Simulation summary

| formula | symmetry | case | method | remark | result | experiment |
|---|---|---|---|---|---|---|
| zinc-blende GaSb | F-43m | - | r²SCAN | - | modulus of rigidity (Hill average) 34.80 GPa; VRH-averaged elastic modulus E 85.82 GPa; elastic tensor component C11 86.68 GPa; elastic tensor component C12 37.02 GPa; elastic tensor component C44 43.64 GPa; νH 0.233 | shear modulus = 34 GPa (polycrystal, 298 K), Young's modulus = 85 GPa (polycrystal, 298 K), C11 = 88.4 GPa (at 298 K, from ultrasonic wave velocities), C12 = 40.33 GPa (298 K, ultrasonic wave velocities), C44 = 43.3 GPa (zincblende, single crystal), Poisson's ratio = 0.248 (isotropic average of measured elastic constants) |
| trigonal Cd3HgS2Te2 | P3m1, #156 | - | GGA-PBEsol | - | average volume per atom 29.4 Å3/atom | - |
| ZrSSe | - | 2D slab | r²SCAN | doubtful: it includes the strain energy of another functional's geometry | formation energy from the elements -1.69 eV atom⁻¹ | - |
| Sn2Pb2Se2TeS | P4/mmm | 1 + 1 superlattice | r²SCAN | - | crystal density 6.907 g/cm3; mean distance to the closest neighbouring atom 2.993 Å; a 4.359 Å; unit cell dimension c 12.27 Å; Te–neighbour distance averaged over the 6 closest atoms 3.130 Å; S–neighbour distance averaged over the 6 closest atoms 3.024 Å | - |
| Bi2SeTe2 | - | 2D slab, 180°-twisted bilayer, Te-on-Se stacking | DFT-LDA | doubtful | valence band maximum below the vacuum level 5.86 eV | - |
| orthorhombic ZrSnSe4 | Cmmm, #65 | - | PET-OMat-S (machine-learned potential) | - | average volume per atom 27.8 Å3/atom | - |
| niobium diselenide | - | 2D slab, 180°-twisted bilayer, Se-on-Nb stacking | PBE+D3(BJ) | - | workfunction 5.55 eV | - |
| CaCdCl4 | C2/m | - | PBE+D3(BJ) | - | effective mass of electrons 0.48 m_e | - |
| HfZrTaNbSe8 | P2/m | 1 + 1 superlattice | rev-vdW-DF2 | - | formation energy from the elements -1.06 eV atom⁻¹ | - |
| tetragonal AgAuCu2Sn2 | P4/mmm, #123 | SL with (m, n) = (2, 2) | MACE-MPA-0 (machine-learned potential) | - | compression modulus 72 GPa | - |
| InGaS2 | - | sheet, two layers, parallel, S over In | BLYP+D3 | doubtful | valence band maximum below the vacuum level 5.97 eV | - |
| cubic RuCoZnSi | F-43m, #216 | - | SevenNet-l3i5 (machine-learned potential) | - | compression modulus 211 GPa | - |
| orthorhombic In3GaAl2Sb3As3 | Pmm2, #25 | SL with (m, n) = (1, 1) | MACE-MPA-0 (machine-learned potential) | - | modulus of rigidity (Hill average) 22.37 GPa; VRH-averaged elastic modulus E 58.44 GPa; maximum zone-centre phonon frequency ω_max of the modelled cell 303.5 1/cm; νH 0.306; empirically estimated Vickers hardness 3.378 GPa; polycrystalline longitudinal sound velocity 4.020 km s⁻¹ | - |
| In2Al2PNSb2 | P3m1 | 1 + 1 superlattice | GGA-PBEsol | - | average volume per atom 24.4 Å3/atom | - |
| tetragonal HgZnSiSe4 | I-4, #82 | - | PET-OMAD-S (machine-learned potential) | - | average volume per atom 24.1 Å3/atom | - |
| MoSTe | - | 2D slab, parallel bilayer, Te-on-S stacking | PBE+D3(BJ)-ATM | doubtful | workfunction 5.87 eV | - |